Simulation summary

Formula, Symmetry, Functional, Calculated band gap [eV], measured
Zn3Sb2O3F6, I-43m, HSE06, 4.5, -
CsPd₃, R-3, r²SCAN, 0.0, -
Sr₃Ta₂O₈, C2/c, G0W0 with spin-orbit coupling, 6.2, -
MgScHfN₃, C2/m, HSE06, 1.6, -
BaSrCuH₄F, Ama2, HSE06, 3.2, -
HfTaOs2, Fm-3m, r2SCAN+rVV10, 0.0, -
GeS, P2₁3, HSE06, 2.5, GeS (Pnma): band gap = 1.7 eV (approximate value)
BaPtSb, P-6m2, r²SCAN, 0.0, "band gap = 0 eV (a metal, no gap)"
AgHg₂AlTe₄, I-42m, HSE06 with spin-orbit coupling, 0.6, -
Ca₃BiBO₃, P6₃/mmc, HSE06, 2.6, -
Y₄Te₄I, I4/m, r²SCAN, 0.0, -
LiCu₂AsSe₄, I-4, HSE06, 0.9, -
CsCuS₄, P2₁2₁2₁, HSE06, 2.9, -
SrAl₂Si₂C₄, P4/m, r2SCANh, 1.7, -
LiAlTe₂, Pna2₁, HSE06+D3, 3.0, -
Ru₃Si, P4/mmm, HSE06, 0.0, -